{"formula": "Lu₂Si₂O₇", "sg": "C2/m", "case": "Ge replacing Si, 1-in-8 replacement", "xc": "M06-SX", "calculated largest gap near EF [eV]": 6.573, "calculated HOMO-LUMO energy gap ΔEHL [eV]": 6.573, "measured": "undoped Lu2Si2O7 (C2/m): optical gap = 7.15 eV (10 K, exciton peak in synchrotron VUV luminescence excitation)"}
{"formula": "Y₃CuSiS₇", "sg": "P6₃", "case": "Te replacing S (site 1 of 3), 1-in-28 replacement", "xc": "PET-OMat-S (machine-learned potential)", "substitutional energy [eV]": 1.6}
{"formula": "ordered Hf₀.₅Zr₀.₅S₀.₅Se₁.₅", "sg": "Cm", "xc": "HSE06+D3", "mean interlayer distance [angstrom]": 6.272}
{"formula": "Sn₃Ge₂Si₇", "sg": "Cm", "case": "Ga replacing Ge (next to 4 Si), 1-in-6 replacement", "xc": "DFT-r2SCAN", "a-axis lattice constant [angstrom]": 13.49, "unit cell dimension b [angstrom]": 4.006, "lattice constant c [angstrom]": 11.64, "mean dopant-site bond length (CN = 4) [angstrom]": 2.410, "relative change in mean atomic volume [%]": -0.063}
{"formula": "Li3UO4", "sg": "I4/mmm", "case": "(100) surface, 11.1 Å film", "xc": "DFT-HSE06", "conduction band minimum below the vacuum level [eV]": 1.5}
{"formula": "Au2AgSn", "sg": "P4/mmm", "case": "Cd substituting for Ag, 1 in 8", "xc": "DFT-r2SCAN", "a-axis lattice constant [angstrom]": 3.664, "lattice constant c [angstrom]": 5.783, "mean dopant-site bond length (CN = 10) [angstrom]": 2.953, "relative change in mean atomic volume [%]": 0.585}
{"formula": "Fe₄CoSi", "case": "thin (101)-oriented layer, about 11 Å thick, orientation given in the ordered crystal's axes, with nickel in place of the outermost iron", "xc": "DFT-HSE06", "calculated energy band gap [eV]": 0.0}
{"formula": "AmOBr", "case": "nanosheet", "xc": "DFT-PBEsol", "a-axis lattice constant [angstrom]": 3.857, "vertical distance between the top and bottom atoms [angstrom]": 5.652}
{"formula": "LiVSi2O6", "sg": "C2/c", "case": "(001) surface, 7.4 Å film", "xc": "DFT-HSE06", "remark": "doubtful: it includes the strain energy of another functional's geometry", "specific surface energy [J m⁻²]": 1.5}
{"formula": "Ni3Sn-type La₃Al(0001) surface", "sg": "P6₃/mmc", "case": "film 13.4 angstroms in thickness", "xc": "WC", "electron work function [eV]": 2.6}
{"formula": "Hf₃GaC₂", "sg": "P6₃/mmc", "case": "neutral Ga antisite on the C site, 36-atom simulation cell", "xc": "HSEsol", "average DOS within approximately ±0.4 eV of the Fermi level [states/eV per atom]": 0.237}
{"formula": "CaPtAl₂", "sg": "R3m", "case": "Cd replacing Ca, 1-in-8 replacement", "xc": "DFT-r2SCAN", "a-axis lattice constant [angstrom]": 4.310, "lattice constant c [angstrom]": 15.73, "mean dopant-site bond length (CN = 11) [angstrom]": 3.182, "relative change in mean atomic volume [%]": -1.683}
{"formula": "Fe₂Pt₃Ni(110) surface", "sg": "P4/mmm", "case": "film 3.8 angstroms in thickness", "xc": "DFT-HSE06", "remark": "doubtful: the run may have ended in a false, metastable or unconverged electronic or spin state", "electron work function [eV]": 5.0}
{"formula": "Mg5In4Ga", "sg": "P4/mmm", "case": "neutral In vacancy (site 2 of 2), 40-atom cell", "xc": "SOGGA", "remark": "doubtful", "average DOS within approximately ±0.4 eV of the Fermi level [states/eV per atom]": 0.391}
{"formula": "ZnGaAlO₄", "sg": "Imma", "xc": "vdW-DF-cx", "ΔEf [eV atom⁻¹]": -2.4}
{"formula": "ordered Hg₀.₆Zn₀.₄Te(100) surface", "sg": "I-4m2", "case": "film 8.9 angstroms in thickness", "xc": "DFT-HSE06", "average distance from each atom to its closest neighbor [angstrom]": 2.689, "distance between the top and bottom atomic planes of the slab [angstrom]": 7.337, "shortest interatomic distance d_min [angstrom]": 2.607}
{"formula": "Rb2RhF6", "sg": "P-3m1", "xc": "DFT-HSE06", "remark": "doubtful", "calculated largest gap near EF [eV]": 2.228}
{"formula": "HfGeO₄", "sg": "I4₁/a", "case": "Ir replacing Hf, 1-in-10 replacement", "xc": "DFT-HSE06", "a-axis lattice constant [angstrom]": 4.844, "lattice constant c [angstrom]": 10.57, "mean dopant-site bond length (CN = 8) [angstrom]": 2.229, "relative change in mean atomic volume [%]": 0.217}
{"formula": "CaZn₂GaSi(100) surface", "sg": "I-4m2", "case": "film 8.0 angstroms in thickness", "xc": "DFT-HSE06", "electron work function [eV]": 4.0}
{"formula": "ScVO₄", "sg": "Cmcm", "case": "Nb replacing vanadium, 1-in-6 replacement", "xc": "DFT-PBEsol", "substitutional energy [eV]": -0.4}
{"formula": "Sc4TiIr5", "sg": "P4/mmm", "case": "(110) surface, 8.7 Å film", "xc": "r2SCAN+D3(BJ)", "specific surface energy [J m⁻²]": 2.5}
{"formula": "BaMgAu", "sg": "P31m", "case": "neutral Mg self-interstitial, 27-atom host supercell, chemical potentials taken from the elemental phases", "xc": "r2SCAN+SOC", "remark": "doubtful: it includes the strain energy of another functional's geometry", "E_f [eV]": 1.3}
{"formula": "CoCuAl₃(11-20) surface", "sg": "R3m", "case": "film 5.5 angstroms in thickness", "xc": "PBEsol+DMFT", "calculated energy band gap [eV]": 0.0}
{"formula": "K₃Ag₃As₂", "sg": "R-3m", "xc": "DFT-HSE06", "calculated energy band gap [eV]": 1.8}